Simulation summary

Crystal & Space group & System & Theory & Remark & Result & observed \\
\hline
C14 TaCr₂ & - & under 20 GPa pressure & PBEsol & without LO-TO splitting & highest optical phonon frequency at Γ 447 cm^-1 & - \\
Zn₂SSe & Cm & - & PBEsol & - & static dielectric constant ε_0 9.7 & - \\
Pb₃ZrTi₂O₉ & Pm & - & mBJ & - & calculated bandgap energy 2.72 eV & - \\
beta-MnO₂ & - & - & r2SCAN & - & net magnetic moment μ 0.00 μB/atom & - \\
BaNi₂P₂O₈ & R-3 & - & r2SCAN & - & calculated E_g sampled on the k-grid (possibly larger than the full-zone gap, set to 0 when less than 0.1 eV) 3.14 eV & - \\
HfSiO4 & Pmma & - & MACE-MPA-0 (machine-learned potential) & - & cell volume per atom 23.2 Å3/atom & HfSiO4 (I41/amd): volume = 10.73 Å³/atom (diffraction) \\
W & P63/mmc & - & r2SCAN & - & DOS near E_F (about ±0.2 eV) 0.861 states/eV per atom & - \\
W3Ta4 & R-3m & - & AM05 & doubtful: it includes the strain energy of another functional's geometry & ΔE_f 0.34 eV per atom & - \\